Simulation summary

GGA-PBE gives GaAlSe3 (space group Cm) a cell volume per atom of 24 A^3/atom.
Experimentally, TmZn (Pm-3m) has a volume of 21.70 Å³/atom (diffraction). r²SCAN gives B2 TmZn a cell volume per atom of 22 A^3/atom.
As measured, unstrained WO3 (P4/ncc) has a volume of 13.74 Å³/atom (diffraction). GGA-PBE gives tetragonal WO₃ (space group No. 130) (+1.5% biaxial strain in the (100) plane) a cell volume per atom of 15 A^3/atom.
GGA-PBE predicts that Al2GaNP2 (space group P3m1) (at 4.5 GPa) has a cell volume per atom of 17 A^3/atom.
PBE+D3(BJ) predicts that Ga₄TeSe₃ (space group No. 164) (P-3m1 order with 17% unlike pairs) has a cell volume per atom of 26 A^3/atom.
r²SCAN+D3(BJ)-ATM predicts that Ag₂ZnSnS₄ (space group No. 31) has a cell volume per atom of 23 A^3/atom.
GGA-PBEsol predicts that ScInO₃ (space group No. 194) (at 3 GPa) has a cell volume per atom of 13 A^3/atom.
GGA-PBEsol gives MgAl₃B₈ (space group No. 47) a cell volume per atom of 9 A^3/atom.